| Formula | Space group | System | Method | Remark | Result | experiment |
|---|---|---|---|---|---|---|
| Sr2InTaO6 | C2/m | on the lattice of Sr2GaTaO6 | DFT-PBEsol | - | calculated E$_{g}$^dir 4.619 eV | unstrained Sr2InTaO6 (P21/c): band gap 3.84 eV (powder, diffuse reflectance) |
| antimony sulfide (Sb$_{2}$S$_{3}$) | R$\bar{3}$m | - | HSE06+D3 | - | calculated E$_{g}$^dir 0.895 eV | Sb2S3 (Pnma): smallest direct gap 1.72 eV (single crystal, direct, optical absorption) |
| Nb$_{2}$O$_{7}$Pb$_{2}$ | C2/m | same cell size and shape as Sn$_{2}$Nb$_{2}$O$_{7}$ | hybrid DFT (HSE06) | - | calculated E$_{g}$^dir 4.037 eV | - |
| BiGaO3 | Pcca | - | B1WC | - | calculated E$_{g}$^dir 3.105 eV | - |
| orthorhombic beryllium silicon nitride | - | ε$_{biax}$ = -0.8% in the (001) plane | EV93 | - | calculated E$_{g}$^dir 5.726 eV | - |
| SrBi2ZrO6 | R3 | at 8 GPa | TM | - | calculated E$_{g}$^dir 2.982 eV | - |
| Pb$_{2}$STe$_{4}$Zn$_{3}$ | R3m | - | DFT (LDA) | doubtful: the gap is so narrow that the bands may be crossed or inverted | calculated E$_{g}$^dir 0.150 eV | - |
| Cs2KInBr4 | P2/m | at 3 GPa | HISS | - | calculated E$_{g}$^dir 3.869 eV | - |
| HNa$_{2}$RbTe | P4/mmm | - | DD-r2SCANH | - | calculated E$_{g}$^dir 4.098 eV | - |
| monoclinic zinc tungstate | - | uniaxial strain ε = +1.2% along [001] | hybrid DFT (HSE06) | - | calculated E$_{g}$^dir 4.428 eV | - |
| tantala (Ta$_{2}$O$_{5}$) | C2/m | +2% (100) biaxial strain, out-of-plane dimension fixed | hybrid DFT (HSE06) | - | calculated E$_{g}$^dir 4.255 eV | unstrained Ta2O5 (Amm2): band gap 4.0 eV (powder, diffuse reflectance) |
| copper iodide (CuI) | F$\bar{4}$3m | same cell size and shape as CuAt | WC | - | calculated E$_{g}$^dir 0.732 eV | unstrained CuI (γ, F-43m): band gap 3.1 eV (direct) |
| silver aluminium selenide (AgAlSe$_{2}$) | P3m1 | - | hybrid DFT (HSE06) | - | calculated E$_{g}$^dir 2.010 eV | AgAlSe2 (I-42d): band gap 2.55 eV |
| HfRu2Ge | Fm-3m | - | hybrid DFT (HSE06) | - | calculated E$_{g}$^dir 0.603 eV | - |
| BaSrCdF6 | Imm2 | - | DD-RSH-CAM | - | calculated E$_{g}$^dir 10.76 eV | - |
| ordered MgS$_{0.25}$Se$_{0.75}$ | Pm$\bar{3}$m | uniaxial strain ε = -1.6% along [110] | hybrid DFT (HSE06) | - | calculated E$_{g}$^dir 2.736 eV | - |
| monoclinic gallium(II) telluride | C2/m | +4.5% uniaxial deformation along [010], cell otherwise fixed | r2SCAN+D3(BJ) | - | calculated E$_{g}$^dir 1.039 eV | unstrained GaTe (C2/m): band gap 1.69 eV (298 K) |
| ordered Sn$_{0.75}$Ge$_{0.25}$S$_{0.5}$Se$_{1.5}$ | P3m1 | uniaxial strain ε = +1.2% along [1$\bar{1}$00] | r2SCAN+D3(BJ) | - | calculated E$_{g}$^dir 0.690 eV | - |
| c-boron nitride | - | [110], [001] shear strain component = +0.75% | DFT (LDA) | - | calculated E$_{g}$^dir 8.696 eV | BN (hexagonal (h-BN), P63/mmc): smallest direct gap 6.45 eV (film, doped, 300 K, photocurrent excitation spectroscopy) |
| In2Al2PAs3 | P-4m2 | +2% biaxial strain in the (110) plane, other dimensions held | HSE12 | - | calculated E$_{g}$^dir 1.633 eV; strain energy E$_{s}$ 9.519 meV/atom; avg. in-plane stress (+ = tension) 2.955 GPa | - |
| CdCl2 | P3m1 | - | rVV10 | - | calculated E$_{g}$^dir 3.179 eV | CdCl2 (R-3m): band gap 6.4 eV (single crystal, near-normal-incidence reflectance) |
| GaAl4As4Sb | Imm2 | on the lattice of InAl4As4Sb | GW (G0W0@r2SCAN) | - | calculated E$_{g}$^dir 1.928 eV | - |
| YAlN2 | P3m1 | -1% biaxial strain in the (10-10) plane | hybrid DFT (HSE06) | - | calculated E$_{g}$^dir 3.587 eV | - |
| barium zincate (BaZnO$_{2}$) | Cmcm | at 10 GPa | hybrid DFT (HSE06) | - | calculated E$_{g}$^dir 4.200 eV | - |
| Al$_{2}$GaN$_{3}$ | P$\bar{3}$m1 | +2% uniaxial deformation along [11$\bar{2}$0], cell otherwise fixed | hybrid DFT (HSE06) | - | calculated E$_{g}$^dir 5.346 eV | Al2GaN3 (alloy, P63mc): band gap 4.87 eV (film, optical transmittance and reflectance) |
| B2NP | P3m1 | at 8 GPa | SCAN | - | calculated E$_{g}$^dir 1.302 eV | - |
| ordered Hg$_{0.5}$Zn$_{0.5}$Te | P3m1 | - | DFT (r2SCAN) | - | calculated E$_{g}$^dir 0.291 eV | - |
| GaPS2TeSe | P1 | - | DFT (LDA) | - | calculated E$_{g}$^dir 1.496 eV | - |
| Si2N2O | Cmc21 | -1.5% uniaxial strain along [001] | hybrid DFT (HSE06) | - | calculated E$_{g}$^dir 6.665 eV | - |
| In$_{2}$S$_{2}$Se | Cc | - | hybrid DFT (HSE06) | - | calculated E$_{g}$^dir 2.109 eV; directionally averaged hole effective mass (harmonic mean) 0.781 mₑ | - |
| CuPN2 | I-42d | -1.2% uniaxial strain along [001] | hybrid DFT (HSE06) | - | calculated E$_{g}$^dir 3.652 eV | - |
| SrAg2Se2 | I4/mmm | - | BLYP | - | calculated E$_{g}$^dir 0.540 eV | - |